Computed values

TPSS run on AlFeLu₂O₆ (I4/m, #87) (remark: not the ground state) finished: average DOS within approximately ±0.2 eV of the Fermi level = 0.412 states/eV per atom, degree of spin polarisation around EF = -100 %, maximum local spin moment = 0.879 μB
PET-MAD-S 1.6 (machine-learned potential) run on Ti₂WNbO₈ (Cm, #8) finished: Hill shear modulus = 62.08 GPa, Hill-averaged Young's modulus = 166.2 GPa, Poisson's ratio (Hill) = 0.338, longitudinal sound velocity vl (polycrystalline) = 6.759 km s⁻¹, polycrystalline shear wave velocity = 3.341 km s⁻¹, ΘD (elastic) = 481.7 K
DFT-PBEsol run on GaIn₂Sb₃ (P3m1, #156), +2% biaxial strain parallel to (0001) (remark: doubtful) finished: average DOS within approximately ±0.2 eV of the Fermi level = 0.044 states/eV per atom
DFT-PBEsol run on Sr2CaTeO6 (C2/m) finished: calculated Eg = 3.38 eV; vs experimental value: Sr2CaTeO6 (monoclinic double perovskite, P21/c): band gap = 3.75 eV (ceramic, UV-vis diffuse reflectance)
DFT (LDA) run on Ga₄I₇ (R-3m, #166) (remark: doubtful: it includes the strain energy of another functional's geometry) finished: heat of formation = -0.61 eV atom⁻¹
DFT-HSE06 run on SC16 GaAs, 4 GPa finished: calculated minimum direct band gap = 0.178 eV; vs experimental value: GaAs (cubic, F-43m) at ambient pressure: band gap = 1.42 eV (direct)
DFT-r2SCAN run on ZrTa2 (Fd-3m) finished: average DOS within approximately ±0.2 eV of the Fermi level = 2.133 states/eV per atom
CHGNet 0.3.0 (machine-learned potential) run on ScBiO₃ (Pnma, #62) finished: mean atomic volume = 13.4 Å³ per atom; vs experimental value: ScBiO3 (C2): volume = 13.73 Å³/atom (diffraction)